First-principles data

Calculations on BaHCl (P4/nmm) with r²SCAN yield a magnetic moment of 0.00 μ_B/atom.
Calculations on AgSn8W7O32 (0 0 1) (P1, No. 1) with r²SCAN yield a surface formation energy of 0.22 J/m².
With r²SCAN, we obtain for BiZnO3 (01-12) (R3, No. 146) a surface formation energy of 0.52 J/m².
Calculations on the (110) surface of Sr2RhTaO6 (I4/m) with r²SCAN yield a surface formation energy of 1.42 J/m².
With r²SCAN, we obtain for TiMoN2 (Pnma, No. 62) a volume per atom of 9.9 Å3/atom.
With r²SCAN, we obtain for GdB2O4(OH) (P21, No. 4) a bulk elastic modulus of 114 GPa.
Calculations on TiW2Re (0 1 1) (Immm, No. 71) with r²SCAN yield a surface formation energy of 3.57 J/m².
With HSE06, we obtain for Cd4ZnO5 (R3m, No. 160) a computed band-gap energy of 1.06 eV. When Cd0.8Zn0.2O (alloy, Fm-3m) is measured, the optical gap is 2.52 eV (film, Optical gap).
Calculations on Mg2SiSe4 (I-4, No. 82) with HSE06 yield a computed band-gap energy of 3.18 eV.
With r²SCAN, we obtain for RbNa3Ag8 (P3m1, No. 156) an E_form of -0.01 eV per atom.
With r²SCAN, we obtain for γ-Sr2GeSe4 a high-frequency dielectric constant ε_∞ (r2SCAN) of 5.41.
With r²SCAN with the RPA's correction, we obtain for a neutral mercury monovacancy (V_Hg) in Mg3HgS4 (P-43m, No. 215) a mercury vacancy energy E_vac with the random-phase approximation (RPA) correction of 3.96 eV.